hybrid DFT (HSE06) gives Sr2SnB6S12 in No. 148 a computed minimum direct band gap of 2.70 eV and a computed band gap in the presence of spin-orbit coupling of 2.37 eV.
DFT (r2SCAN) predicts that PbSb2O6-type SrSb2O6 in No. 162 has a computed minimum direct band gap of 4.02 eV.
hybrid DFT (HSE06) gives BAsO3 in Cc a computed minimum direct band gap of 6.31 eV.
hybrid DFT (HSE06) gives AuTe2Br in No. 63 a computed minimum direct band gap of 1.00 eV.
Experiment gives ZnIn2S4 (R3m) a band gap of 2.99 eV (single crystal, 91 K, optical absorption). hybrid DFT (HSE06) gives rhombohedral ZnIn2S4 in No. 160 a computed minimum direct band gap of 1.10 eV.
hybrid DFT (HSE06) predicts that Rb2(N3)I in No. 127 has a computed minimum direct band gap of 5.44 eV.
hybrid DFT (HSE06) predicts that Cd2AsCl2 in No. 12 has a computed minimum direct band gap of 2.97 eV.
hybrid DFT (HSE06) predicts that PdBrF in No. 156 has a computed minimum direct band gap of 2.62 eV.
hybrid DFT (HSE06) gives KPd2O3 in No. 166 a computed minimum direct band gap of 2.11 eV.
hybrid DFT (HSE06) predicts that PaNS in P4/nmm has a computed minimum direct band gap of 0.61 eV.
hybrid DFT (HSE06) predicts that NaAlI4 in No. 31 has a computed minimum direct band gap of 4.30 eV.
hybrid DFT (HSE06) gives BiScMoO6 in No. 29 a computed minimum direct band gap of 3.41 eV and a computed band gap in the presence of spin-orbit coupling of 3.31 eV.
hybrid DFT (HSE06) gives Sr2PBr in No. 166 a computed minimum direct band gap of 2.36 eV.
DFT (r2SCAN) predicts that ordered Zr0.875Ti0.125O2 in No. 1 has a computed minimum direct band gap of 3.80 eV.
DFT (r2SCAN) predicts that Co2UO6 in No. 136 (nonmagnetic calculation) has a computed minimum direct band gap of 1.06 eV.
hybrid DFT (HSE06) gives Rb2SrCd2O4 in No. 12 a computed minimum direct band gap of 2.67 eV.
As measured, Si3N4 (P63/m) has a density of 3.2 g/cm³ (β, whisker). As measured, Si3N4 (c (cubic), Fd-3m) has a band gap of 4.8 eV. hybrid DFT (HSE06) predicts that β-Si3N4 in P63/m has a computed minimum direct band gap of 6.03 eV, a mass per unit volume of 3.21 g/cm³ and an energy above the convex hull of competing phases of -511 meV atom⁻¹.
hybrid DFT (HSE06) predicts that Ba2BeTiO5 in No. 44 has a computed minimum direct band gap of 3.56 eV.
hybrid DFT (HSE06) gives Sr2NBr in No. 166 a computed minimum direct band gap of 2.91 eV.
hybrid DFT (HSE06) predicts that SrMgSn2O6 in No. 12 has a computed minimum direct band gap of 4.82 eV and a mass per unit volume of 4.94 g/cm³.
hybrid DFT (HSE06) predicts that Sb2As2S5I2 in C2 has a computed minimum direct band gap of 2.26 eV.
hybrid DFT (HSE06) gives Ag2CuAsS4 in Pc a computed minimum direct band gap of 1.35 eV.
DFT (r2SCAN) predicts that BePH in No. 129 has a computed minimum direct band gap of 0.67 eV.
Experimentally, PbI2 (hexagonal, P-3m1) has a band gap of 2.32 eV (298 K). hybrid DFT (HSE06) gives PbI2 in P21/m a computed minimum direct band gap of 3.01 eV.
DFT (r2SCAN) predicts that KTl in No. 64 has a computed minimum direct band gap of 0.40 eV.
hybrid DFT (HSE06) predicts that Ba2PtTiO6 in No. 225 has a computed minimum direct band gap of 2.48 eV.
r2SCAN+rVV10 gives KCaP in Pnma a computed minimum direct band gap of 2.45 eV.
hybrid DFT (HSE06) predicts that CaMg2P2 in No. 164 has a computed minimum direct band gap of 3.20 eV.
Experimentally, LuPO4 (I41/amd) has an optical gap of 8.6 eV (host exciton creation energy). hybrid DFT (HSE06) predicts that zircon-type LuPO4 has a computed minimum direct band gap of 8.10 eV.
hybrid DFT (HSE06) predicts that Pb3I2Cl4 in No. 166 has a computed minimum direct band gap of 3.29 eV.
hybrid DFT (HSE06) predicts that Rb2AgScF6 in No. 148 has a computed minimum direct band gap of 5.56 eV.
hybrid DFT (HSE06) predicts that CsNaPdSb2 in Cmcm has a computed minimum direct band gap of 1.08 eV.